Computed values

Formula, Symmetry, Functional, Mean atomic volume [Å3/atom], expt.
In2 P2 Sr1, P63/mmc, r²SCAN+rVV10, 26.1, "volume 25.86 Å³/atom (90 K, diffraction)"
Co1 F6 K3, P21/c, r²SCAN+U, 16.2, -
B1 Be2 F2 Na1 O3, R32, r²SCAN+rVV10, 9.4, B1 Be2 F2 Na1 O3 (C2): volume 10.66 Å³/atom (diffraction)
AlPO4, I-4, r²SCAN, 15.4, volume 12.94 Å³/atom (diffraction)
Mn3Co2RuAs3, Amm2, r²SCAN, 13.7, -
B2 O3, P41212, HSE06, 14.2, B2 O3 (P3121): volume 9.05 Å³/atom (diffraction)
C14 WBe2, -, r²SCAN, 10.4, -
Cu1 Na1 O4 Pd1, P2/m, r²SCAN, 13.0, -
In1 Na1 Se4 Zn2, I-42m, r²SCAN, 26.2, -
MgZrF6, P42/mcm, r²SCAN, 11.1, -
Sr5Co2Fe2O11, Immm, r²SCAN+U, 13.3, -
Ba2 Co1 O6 W1, Fm-3m, r²SCAN+U, 13.4, volume 13.30 Å³/atom (diffraction)
In1 O4 Sb1, P2/c, GGA-PBE, 12.6, -
Bi1 F6 Rb1, R-3, r²SCAN, 16.7, volume 16.93 Å³/atom (diffraction)
Cr2Be3Si, P63/mmc, r²SCAN, 10.0, -
Mn1 Rh2 Ti1, P4/mmm, r²SCAN, 14.3, -